Compound & Symmetry & Case & Theory & Remark & Result & lab value \\
\hline
WMoN & R3m & (11-20) surface, 5.7 Å film & PBEsol & - & WF 4.20 eV & - \\
r-boron nitride & R3m & two-dimensional crystal, 4 layers & PBE0@PBE & - & computed energy gap 6.08 eV & BN (R3m): optical gap 6.15 eV (film, 1 layer, 4 K, deep-UV reflectance contrast) \\
stishovite (silica) & - & (1 0 0) facet, 18.9 Å film & LAK & - & computed direct gap E$_{g}$,dir 5.479 eV & bulk SiO2 (P42/mnm): optical gap 8.75 eV (single crystal, 290 K, optical absorption threshold) \\
2H-WSSe & P63mc & sheet, 2 layers & PBE+D3(BJ) & doubtful & ionization energy 4.31 eV & - \\
RbKCl$_{2}$(11$\bar{2}$0) surface & R$\bar{3}$m & 11.3 Å film & PET-OMat-S+D3(BJ) (machine-learned potential) & - & E$_{surf}$ 0.34 J/m2 & - \\
Al$_{2}$InN$_{3}$ & Cmc2$_{1}$ & - & r2SCAN & - & cell volume per atom 11.9 Å³ per atom & - \\
Sc2O3 & P-3m1 & (0001) surface, 11.1 Å film & PW91 & - & ionization energy 7.04 eV & - \\
AgTcO$_{4}$ (silver pertechnetate) & I4$_{1}$/a & (0 0 1) facet, 11.1 Å film & HSE06 & - & computed energy gap 2.16 eV & - \\
Cu$_{2}$Al$_{3}$ & P$\bar{3}$m1 & - & PBEsol & - & DOS near E$_{F}$ (about ±0.2 eV) 0.250 states/eV per atom & - \\
AuAg$_{3}$(0 0 1) surface & Pmmn & 14.9 Å film & EAM (force field) & - & E$_{surf}$ 1.03 J/m2 & - \\
WMoTe$_{4}$ & C2/m & - & PBE+D3(BJ) & - & computed energy gap 0.66 eV & - \\
GeSn$_{2}$SiO$_{8}$ & P3 & - & HSE06@PBE & - & computed energy gap 4.31 eV & - \\
rhombohedral lanthanum gallate & R$\bar{3}$c & neutral La$_{\mathrm{Ga}}$ defect, 30-atom cell, from the pure elements & PBEsol & - & energy of formation 0.03 eV & - \\
β′-TiNi$_{2}$Al(1 1 0) surface & - & 6.3 Å film & PBE & - & computed energy gap 0.00 eV & bulk TiNi2Al (Heusler, Fm-3m): band gap 0 eV (a metal, no gap) \\
Pb$_{3}$S$_{2}$Se(11$\bar{2}$0) surface & P$\bar{3}$m1 & 6.3 Å film & PBE & - & WF 4.19 eV & - \\
Hf$_{3}$SSe$_{5}$ & R3 & - & r2SCAN+D3(BJ) & - & computed energy gap 0.91 eV & - \\
WRe & - & (010) film, about 9 Å thick ({110} on the underlying cubic axes), with Ru for the outermost Re & LDA & - & DOS near E$_{F}$ (about ±0.2 eV) 1.325 states/eV per atom & - \\
Rb2PtI6 & Fm-3m & - & BLYP & - & K$_{0}$ 13 GPa & - \\
Ti$_{3}$Ag & Pm$\bar{3}$m & - & PBEsol & - & electronic density of states at the Fermi level N(E$_{F}$) 2.206 states/eV per atom; average Fermi velocity 1.521 10⁵ m/s & - \\
Mo2Cr & I4/mmm & (110) surface, 6.5 Å film & PET-OMat-S (machine-learned potential) & - & E$_{surf}$ 2.81 J/m2 & - \\
Ga$_{2}$SeS & P3m1 & - & PBE+D3(BJ) & - & lattice constant a 3.682 Å; c-axis lattice parameter 15.59 Å; ρ 4.545 g/cm3; average nearest-neighbor distance 2.408 Å; mean interlayer d-spacing 7.795 Å & - \\
Mn$_{3}$Fe$_{3}$Si$_{2}$ & R3m & Sb$_{\mathrm{Si}}$ defect (next to 6 Fe and 2 Mn), 1 in 8 & PBE & doubtful & DOS near E$_{F}$ (about ±0.4 eV) 0.772 states/eV per atom; spin polarization near the Fermi level 46.46 %; net spin magnetization integrated over the cell 21.1 μB; maximum local spin moment 2.497 μB & - \\
spinel zinc thiochromite & - & - & PBE & - & lattice constant a 10.03 Å; ρ 3.913 g/cm3; average nearest-neighbor distance 2.370 Å; mean separation ⟨d⟩ between chromium and its 6 closest neighbors 2.408 Å & a = 9.974 Å (kalininite), density 4.045 g/cm³ (kalininite, spinel, natural mineral with minor Cu, V and Sb, calculated from X-ray cell) \\
Al$_{4}$Sb$_{3}$As & P$\bar{4}$3m & - & r2SCAN & doubtful: it includes the strain energy of another functional's geometry & formation energy -0.34 eV/atom & - \\